First-principles data

Formula; Space group; Case; Functional; Remark; Result; lab value
Cd2Cu2Cs2Se3S; #8; uniaxially strained by +2.25% along [100]; GGA-PBEsol; -; theoretical energy band gap 1.78 eV; -
ZnCo3Mn5Nb3; #156; -; optB86b-vdW; -; net spin moment 0.17 Bohr magnetons per atom; -
HfZr2CrC4; P1; Cm order; HSE; -; net spin moment 0.26 Bohr magnetons per atom; -
MnCu2SiS3Se; #8; at 2.5 gigapascals; WC; -; net spin moment 0.62 Bohr magnetons per atom; -
BiSb3Se6; C2/c; -; GAM; -; density of states within about 0.4 eV of the Fermi energy 0.430 states/eV per atom; -
PdY; #63; -; RPA@r2SCAN; -; formation energy -0.93 eV atom⁻¹; PdY (phase not stated): formation enthalpy -190 kJ/mol (298 K, high temperature calorimetry)
NiSrBaSbO6; #216; (001) in-plane biaxial strain of +1%; r²SCAN; -; volume per atom 12.6 Å³/atom; -
rock-salt SnTe; Fm-3m; +1% uniaxial strain along [111]; vdW-DF-cx; -; volume per atom 31.6 Å³/atom; unstrained SnTe (Fm-3m): volume 31.55 Å³/atom (diffraction)
MgIn2Se2Te2; C2; -3.6% biaxial strain in the (001) plane; HSE; -; electron band mass 0.18 m_0; -
Zr7HfC4N; #160; -; MACE-MPA-0 (machine-learned potential); -; "C44 80.63 GPa; νH 0.253; aggregate compressional wave velocity VP 6.250 km s⁻¹; transverse sound velocity vt of the polycrystalline aggregate 3.592 km s⁻¹; elastic Debye temperature θD 474.8 K"; -
CuSrGe; #194; -; HSEsol; -; bulk modulus B 58 GPa; -
Mn2WGe; #123; (001) in-plane biaxial strain of +0.75%; r²SCAN; -; volume per atom 12.7 Å³/atom; -
In4SrBaO8; #6; at 12 gigapascals; GGA-PBEsol; -; electron band mass 0.33 m_0; -
ZnV2CrN; #123; -; SevenNet-0 (machine-learned potential); -; "C44 44.27 GPa; νH 0.395; aggregate compressional wave velocity VP 7.110 km s⁻¹; transverse sound velocity vt of the polycrystalline aggregate 2.958 km s⁻¹; elastic Debye temperature θD 438.8 K"; -
CoRuCaO6; #162; lattice parameters set to SrRuCoO6 values; GGA-PBEsol; -; "avg. NN distance rNN 1.942 angstrom; average distance from the Ca site to its 6 nearest neighbors 2.487 angstrom"; -
Ge4Sb2S7; #166; uniaxially strained by -3% along [1-100]; r2SCAN+rVV10; doubtful: the gap is so narrow that the bands may be inverted; hole conductivity effective mass (directional harmonic mean) 0.210 m_0; -
Ag2O; Pnma; -; GGA-PBEsol; doubtful; lattice parameter a 6.971 angstrom; -
Sr4Se3; #166; -; GGA-PBEsol; -; volume per atom 33.5 Å³/atom; -
Ir4Co4RhTa3; #10; -; PET-OMat-S (machine-learned potential); -; formation energy -0.48 eV atom⁻¹; -
Hg2Cd2MgSe5; #160; -; EV93; -; hole conductivity effective mass (directional harmonic mean) 0.187 m_0; -
In6N4PAs; #156; (0001) in-plane biaxial strain of +1%; mBEEF; -; mean in-plane stress (negative in compression) 1.595 GPa; -
Sn8GaTlZn6Ba4; #121; -; rev-vdW-DF2; -; theoretical energy band gap 0.00 eV; -
Ti2MnSe4; #12; all spins aligned parallel; AM05; -; volume per atom 18.7 Å³/atom; -
Ruddlesden–Popper V2Sr3O7; -; -; GGA-PBEsol; -; net spin moment 0.01 Bohr magnetons per atom; -
ordered AlI0.5Br0.5; #12; -; rev-vdW-DF2; -; formation energy -0.60 eV atom⁻¹; -
4H-SnS2; -; at 4 gigapascals; DD-RSH-CAM; -; "theoretical minimum direct energy gap 2.365 eV; median energy of optical transitions 6.487 eV"; SnS2 (CdI2 type, P-3m1) at ambient pressure: smallest direct gap 2.88 eV (single crystal, forbidden direct transitions, optical absorption)
PbCa4SeI2; #10; -; HSE; -; theoretical energy band gap 0.45 eV; -
LuInGe2O7; #12; -; revPBE0; -; "theoretical minimum direct energy gap 5.522 eV; median energy of optical transitions 12.38 eV"; -
Pt3VSe6Te2; #156; uniaxially strained by -2% along [11-20]; SCAN+rVV10; -; "spin polarization near EF 37.98 %; largest single-site spin moment (m_max) 1.850 μB"; -
RhFeNi2O6; R3; R3 order with 100% unlike pairs; HSE; doubtful: the run may have ended in a false, metastable or unconverged electronic or spin state; net spin moment 0.30 Bohr magnetons per atom; -
CsK2MnSe4; I-42m; -; mBJ; -; net spin moment 0.25 Bohr magnetons per atom; -
In8P2As4BiSb; #121; -; PET-OMat-S (machine-learned potential); -; "VRH shear modulus G 22.15 GPa; VRH-averaged elastic modulus E 57.07 GPa; C11 65.28 GPa; C12 34.65 GPa; C13 35.42 GPa; C33 63.00 GPa"; -